Computed values

ordered Ba1.5Sr1.5SnO [R-3m], 1 + 1 superlattice by MACE-MPA-0 (machine-learned potential) → volume per atom 30.3 Å³ per atom
ordered Mo0.5W0.5O3 [P3], 1 + 1 superlattice by r²SCAN-L → volume per atom 12.2 Å³ per atom
RbBaP [F-43m] by DFT (r2SCAN) → volume per atom 39.3 Å³ per atom
Ga2SeS [P63mc] by PET-OMat-S+D3(BJ) (machine-learned potential) → volume per atom 23.0 Å³ per atom
Mo4Ir2PtAg [Pmm2] by DFT (r2SCAN) → volume per atom 15.1 Å³ per atom
Ti8CoIr [P4/m], 1 + 1 superlattice by DFT (PBEsol) → volume per atom 15.1 Å³ per atom
SrIrRhB2 [P2/c], 2 + 2 superlattice by DFT (r2SCAN) → volume per atom 15.3 Å³ per atom
TiCoB3 [Cmcm] by DFT (r2SCAN) → volume per atom 8.2 Å³ per atom
YSi2 [P6/mmm] by hybrid DFT (HSE06) → volume per atom 19.0 Å³ per atom [experiment: volume 17.53 Å³/atom (diffraction)]
NaInAs [C2/m] by DFT (PBEsol) → volume per atom 26.6 Å³ per atom
Ti3Ag3Pt2 [R-3m], 2 + 2 superlattice by DFT (PBEsol) → volume per atom 15.9 Å³ per atom
Ti6SnPb [P-3], 3 + 3 superlattice by r²SCAN+rVV10 → volume per atom 18.0 Å³ per atom
wurtzite GaAs [P63mc] by DFT (PBEsol) → volume per atom 22.7 Å³ per atom [experiment: GaAs (F-43m): volume 22.59 Å³/atom (diffraction)]
B19 WIr [Pmma] by DFT (PBEsol) → volume per atom 14.7 Å³ per atom [experiment: volume 14.78 Å³/atom (diffraction)]
ordered CaCuAs0.5Sb0.5 [Pmma] by DFT (r2SCAN) → volume per atom 21.7 Å³ per atom
NbAsP [P2/c], 2 + 2 superlattice by PET-MAD-S 1.6 (machine-learned potential) → volume per atom 17.3 Å³ per atom
MnCuCo4Sn2 [P4/mmm], 1 + 1 superlattice by hybrid DFT (HSE06) (remark: doubtful: it relaxed to a cell whose proportions differ from the given one's by over 8%) → volume per atom 14.9 Å³ per atom
Co5Pd [P-6m2] by SevenNet-l3i5 (machine-learned potential) → volume per atom 11.8 Å³ per atom
Cr2CN [C2/m], 2 + 2 superlattice by DFT (r2SCAN) → volume per atom 8.2 Å³ per atom
ZrPtNiCd [F-43m] by MACE-MPA-0 (machine-learned potential) → volume per atom 17.2 Å³ per atom
ordered TiFeIrAl0.5Ga0.5 [P-4m2], 2 + 2 superlattice by DFT (r2SCAN) → volume per atom 13.2 Å³ per atom
ZrMnGeC [P-6m2] by DFT (r2SCAN) (remark: doubtful) → volume per atom 14.3 Å³ per atom
TiNiPt2AlGa [Pmm2], 2 + 2 superlattice by DFT (PBEsol) → volume per atom 14.0 Å³ per atom
delafossite silver indium oxide [R-3m] by DFT (r2SCAN) → volume per atom 14.8 Å³ per atom [experiment: volume 14.63 Å³/atom (diffraction)]
Sr3Ca3Sn2O [P3m1], 1 + 1 superlattice by DFT (PBEsol) → volume per atom 28.3 Å³ per atom
LaAu2Sn2 [P4/nmm] by DFT (r2SCAN) → volume per atom 24.5 Å³ per atom
AgInSe2 [Pmn21] by DFT (r2SCAN) → volume per atom 28.4 Å³ per atom [experiment: AgInSe2 (I-42d): volume 27.27 Å³/atom (diffraction)]
LiCo2Si [Fm-3m] by SevenNet-0 (machine-learned potential) → volume per atom 10.3 Å³ per atom
rock-salt HgS [Fm-3m] by DFT (r2SCAN) → volume per atom 21.2 Å³ per atom [experiment: HgS (F-43m): volume 25.05 Å³/atom (diffraction)]
Pt3Au [Pm-3m] by MACE-MPA-0 (machine-learned potential) → volume per atom 16.1 Å³ per atom
VCoNiSi3 [R3m] by DFT (r2SCAN) → volume per atom 13.0 Å³ per atom
Ti3Mn3O [P-31m], 2 + 2 superlattice by MACE-MPA-0 (machine-learned potential) → volume per atom 15.7 Å³ per atom